Calculated properties

| formula | space group | system | functional | remark | result | measured |
|---|---|---|---|---|---|---|
| YCl | R-3m, No. 166 | - | r²SCAN+rVV10 | - | formation energy -1.82 eV per atom | - |
| Co2FeAl | Fm-3m, No. 225 | (110) surface | r²SCAN | - | adsorption energy of H2O by r2SCAN -0.41 eV; adsorption energy of NH3 by r2SCAN -0.75 eV; adsorption energy of H2O less that of NH3 by r2SCAN 0.34 eV | - |
| Ti3AlB4 | P-6m2, No. 187 | - | r²SCAN+rVV10 | - | bulk modulus 193 GPa | - |
| Zr4CuP | P4/mcc, No. 124 | (201) surface | r²SCAN | - | work function 3.53 eV | - |
| NaInSe2 | I-42d | - | r²SCAN+rVV10 | - | magnetic moment 0.00 μB per atom | - |
| orthorhombic La2Ti2O7 | Cmc2_1, No. 36 | (110) surface | the study of adsorption in HSE06+D4 (starting from r²SCAN's structures) | - | adsorption energy of OH by HSE06+D4 1.763 eV | - |
| PdSO3 | C2/m | (010) surface | r²SCAN+rVV10 | - | surface energy 0.16 J/m² | - |
| CaCu3Ni4V16O48 | C2, No. 5 | - | HSE06 | - | density 3.51 g/cm³; energy above competing phases 7 meV/atom | - |
| hcp Hf | - | - | HSE06 | - | density 13.03 g/cm³; energy above competing phases 0 meV/atom | density = 13.31 g/cm³ (hcp) |
| LaLuO3 | Pnma | - | r²SCAN+rVV10, averaged at 300 K | - | mean hole mass 1.97 mₑ | - |
| KMg3Al8 | P3m1, No. 156 | - | r²SCAN | - | density 2.29 g/cm³; energy above competing phases 87 meV/atom; cohesive energy 2.82 eV/atom; states at Fermi level 0.43 per eV per atom | - |
| BaZrTeO6 | P312 | - | r²SCAN | - | formation energy -2.53 eV per atom | - |
| Ti2VO4 | P4322 | - | r²SCAN+U | - | volume 11.3 Å³ per atom | - |
| Ti2AlGe3 | Amm2, No. 38 | (115) surface | r²SCAN | - | surface energy 1.42 J/m² | - |
| Ge2Se3 | P2_1/c, No. 14 | - | r²SCAN | - | density 4.66 g/cm³; energy above competing phases 41 meV/atom; cohesive energy 3.31 eV/atom | - |
| VAl5 | P6_322, No. 182 | - | r²SCAN | - | shear modulus 73 GPa; Young's modulus 178 GPa | - |
| SrSn3O4 | P-62c | neutral O vacancy, O-rich | HSE06 | - | formation energy 3.79 eV | - |
| CrSO4·3H2O | Cc, No. 9 | - | r²SCAN+U | - | volume 9.3 Å³ per atom | volume = 9.34 Å³/atom (diffraction) |
| Zr8N5 | R-3m, No. 166 | - | r²SCAN | - | density 6.83 g/cm³; energy above competing phases 31 meV/atom; cohesive energy 6.86 eV/atom; states at Fermi level 0.53 per eV per atom | - |
| Cu2ZrSn | P6_3/mmc, No. 194 | (10-10) surface | r²SCAN | - | work function 4.89 eV | - |
| Na2ZrO3 | C2/c, No. 15 | - | HSE06 | - | volume 12.1 Å³ per atom | - |
| In3AlP4 | P-43m, No. 215 | - | r²SCANh | - | formation energy -0.49 eV per atom | - |
| SrHgSiS4 | Ama2 | - | HSE06 | - | calculated least direct gap 3.41 eV; calculated band gap with spin-orbit coupling 3.07 eV; density 4.31 g/cm³; energy above competing phases -16 meV/atom | - |
| Mn3Co3Ga2 | Pmmm, No. 47 | - | r²SCAN | - | elongation of the equilibrium shape 1.02; flatness of the equilibrium shape 1.05; mean surface energy of the equilibrium shape 1.76 J/m²; formation energy of a 5 nm particle -0.028 eV per atom; sphericity of the equilibrium shape 0.93 | - |
| Ba6Mg11F34 | P-1, No. 2 | - | r²SCAN | - | formation energy -3.97 eV per atom | - |
| Ba3Co(CN)3 | P6_3/m, No. 176 | - | the study of doping limits (r²SCAN, against HSE06's band edges) | - | p-type doping limit above the valence-band top -0.35 eV | - |
| RbErZnSe3 | Cmcm, No. 63 | - | r²SCAN+rVV10 | 4f moments left out | magnetic moment 0.00 μB per atom | - |
| ThIrAl | P-62m, No. 189 | - | RPBE | - | adsorption energy of CO by RPBE -1.513 eV | - |
| Zn2Ga2O5 | R3m, No. 160 | zinc self-interstitial | the study of a defect (r²SCAN, against HSE06's band edges) | - | defect's formation energy in mid-gap, under the growth that favours it 0.52 eV; interstitial's formation energy in mid-gap, from its element 0.52 eV | - |
| Y3VO6 | Cmc21 | neutral V vacancy, V-rich | r²SCAN+U | - | formation energy 2.22 eV | - |
| Ca2PN3 | Cmc2_1, No. 36 | - | r²SCAN | - | formation energy -1.23 eV per atom | - |
| Li2InAlTe4 | I-4 | - | r²SCAN+rVV10 | - | magnetic moment 0.00 μB per atom | - |